Simulation summary

Q: What does DFT-PBEsol give for alpha-trisilicon tetranitride (temperature: 300)?
A: The c-axis lattice thermal conductivity at room temperature (BTE, PBEsol) is 140.52 W/m-K.
In the lab, it shows a thermal conductivity of 59 W/(m K) (300 K).

Task: estimate the DFT-PBEsol result for MgO (magnesia) (temperature: 300, grain: 20).
Answer: c-axis lattice thermal conductivity at room temperature (BTE, PBEsol) 53.67 W/m-K
Measurements on it find a thermal conductivity of 36 W/(m K) (approximate value).

Q: What does DFT-PBEsol give for chalcopyrite BeSnP2 (temperature: 300)?
A: The c-axis lattice thermal conductivity at room temperature (BTE, PBEsol) is 29.21 W/m-K.

Task: estimate the DFT-PBEsol result for cubic scandium(III) oxide (Ia-3, No. 206) (temperature: 300).
Answer: c-axis lattice thermal conductivity at room temperature (BTE, PBEsol) 13.19 W/m-K
Experimentally, it has a thermal conductivity of 16.5 W/(m K) (single crystal).

Task: estimate the DFT-PBEsol result for LiVS2 (lithium vanadium disulfide) (R3m, No. 160) (temperature: 300).
Answer: c-axis lattice thermal conductivity at room temperature (BTE, PBEsol) 3.67 W/m-K

Q: What does DFT-PBEsol give for Ca7Pb6La2Ge6Si3O34 (P-6, No. 174) (temperature: 300)?
A: The c-axis lattice thermal conductivity at room temperature (BTE, PBEsol) is 1.05 W/m-K.

Q: What does DFT-PBEsol give for ZnGa2GeP4 (I-42m, No. 121) (temperature: 300)?
A: The c-axis lattice thermal conductivity at room temperature (BTE, PBEsol) is 55.41 W/m-K.